Computed values

DFT-PBEsol run on In2Cu17 (space group R-3m), Pd substituting for Cu (14-fold site), 1 out of 34 finished: N(E) within ~0.4 eV of EF = 0.348 states/eV per atom
DFT (r2SCAN) run on Ni2Co3Rh(11-20) surface (space group P3m1), film thickness 6.3 Å finished: surface energy γ = 2.34 J/m2
PET-OMat-S (machine-learned potential) run on Ga4RhSc5 (space group P4/mmm) finished: formation energy from the elements = -0.67 eV per atom
hybrid DFT (HSE06) run on ordered Si0.5Ge0.25Sn0.25 (space group I2_12_12_1) finished: computed largest gap near EF = 0.797 eV, computed occupied-unoccupied gap = 0.797 eV
EAM (force field) run on Al2Cu2Ag3 (space group R3m) finished: bulk modulus K = 120 GPa
DFT (r2SCAN) run on ordered Hg0.5Zn0.5Te (space group C222), neutral Te on the Zn site (site 2 of 2), 24-atom simulation cell finished: average nearest-neighbor outward relaxation at the defect site = 0.256 Å, displacement d_max of the most displaced host atom = 0.980 Å
hybrid DFT (HSE06) run on H2MnOCl2 (space group Pnma) finished: computed largest gap near EF = 4.853 eV, computed occupied-unoccupied gap = 4.853 eV, largest atomic spin magnetic moment = 4.389 μ_B
DFT-PBEsol run on SnAlBaH (space group P3m1), neutral Sn vacancy, 36-atom simulation cell, with respect to the elemental phases (remark: doubtful) finished: E_form = 2.64 eV
DFT-PBEsol run on Sn4Ru4Sr3 (space group I-43m), Pb substituting for Sn, 12.5% Pb substitution finished: N(E) within ~0.4 eV of EF = 0.698 states/eV per atom
DFT-PBEsol run on Fe2Nd2O3Se2 (space group I4/mmm) finished: a-axis lattice constant = 3.935 Å, c lattice constant = 18.00 Å, mass density = 7.222 g/cm^3, average distance from each atom to its closest neighbor = 2.258 Å, separation of the closest pair of atoms = 1.967 Å [observed: a = 4.03 Å (powder X-ray diffraction)]
r2SCAN+rVV10 run on M-type LuTaO4 (space group C2/c), Li substituting for Ta, 1 in 4 finished: substitutional energy = 12.55 eV
DFT (r2SCAN) run on MnAu5Cu (space group P4/mmm), neutral Cu vacancy, 28-atom cell, from the pure elements finished: E_form = 0.49 eV
r2SCAN+SOC run on InAu6 (space group P4/mmm) (remark: doubtful: the k-mesh, or the interpolation on it, may be too coarse) finished: N(E) within ~0.4 eV of EF = 0.319 states/eV per atom
DFT (r2SCAN) run on AuK5P2(11-20) surface (space group R-3m), film thickness 13.9 Å finished: EA = 1.98 eV
r2SCAN+SOC run on Au8Ge (space group I4/mmm) finished: computed band gap = 0.00 eV
optPBE-vdW run on Hf2VSnS8 (space group P2/m), neutral S vacancy (next to 1 Hf and 2 V), 36-atom cell (remark: doubtful: the moment doesn't fit the electron count, so bands are partly filled on this k-mesh) finished: total magnetization of the cell = 1.961 μ_B, largest atomic spin magnetic moment = 1.469 μ_B